Calculated properties

Ti3Nb3Al2C4 (P3m1) was studied in PET-MAD-S 1.6 (machine-learned potential), where its V/N equals 13.0 A^3/atom.
ordered Ge₀.₂Si₀.₈C (R3m) was studied in SevenNet-l3i5 (machine-learned potential), where its V/N equals 11.4 A^3/atom.
β-diniobium nitride (P3̄1m) (-1.2% biaxial strain in the (0001) plane) was studied in LDA, where its V/N equals 12.8 A^3/atom.
Within LDA, BiIn₃O₆ (R3) (+2% biaxial strain in the (0001) plane) is found to have a V/N of 13.6 A^3/atom.
Within PBE, In2GaAlN4 (P3m1) (+0.5% biaxial strain in the (11-20) plane) is found to have a V/N of 13.7 A^3/atom.
Within PET-MAD-S 1.6 (machine-learned potential), Cu₂SnS₃ (dicopper tin trisulfide) (Cc) (-3% biaxial strain in the (001) plane) is found to have a V/N of 19.2 A^3/atom. Experimentally, unstrained Cu2SnS3 (Cc) has a volume of 20.11 Å³/atom (diffraction).
ordered GeZr₀.₅Ti₀.₅O₃ (R3m) (-2.4% uniaxial strain along [0001]) was studied in PBE, where its V/N equals 13.5 A^3/atom.
HfWO₂ (P6̄) was studied in PET-OMat-S (machine-learned potential), where its V/N equals 12.7 A^3/atom.
Within rev-vdW-DF2, h-BN (P63/mmc) (-1.5% uniaxial strain along [1-100]) is found to have a V/N of 8.8 A^3/atom. As measured, unstrained BN (P63/mmc) has a volume of 9.04 Å³/atom (diffraction).
NaBiS₂ (sodium bismuth sulfide) (R3̄m) was studied in PBE+D3(BJ), where its V/N equals 23.2 A^3/atom.
NbMo₃S₈ (P6̄m2) was studied in rev-vdW-DF2, where its V/N equals 18.2 A^3/atom.
wurtzite boron phosphide (P6₃mc) was studied in PET-OMAD-S (machine-learned potential), where its V/N equals 11.6 A^3/atom. In experiments on BP (F-43m), the volume is 11.77 Å³/atom (diffraction).